PBE predicts that fluorite-type SnO2 (Fm-3m) (remark: without LO-TO splitting) has a highest zone-center phonon frequency of 503 cm⁻¹. In the lab, SnO2 (rutile, P42/mnm) shows a highest zone-centre phonon of 779.2 cm⁻¹ (powder, Raman).

PBEsol predicts that CdHgTe2 (P3m1) (remark: without LO-TO splitting) has a highest zone-center phonon frequency of 143 cm⁻¹.

PBE+D3(BJ) predicts that Zn2SbBr (P3m1) (remark: without LO-TO splitting) has a highest zone-center phonon frequency of 224 cm⁻¹.

PBEsol predicts that NaTaN2 (R-3m) (+1.5% biaxial strain in the (0001) plane) (remark: without LO-TO splitting) has a highest zone-center phonon frequency of 648 cm⁻¹.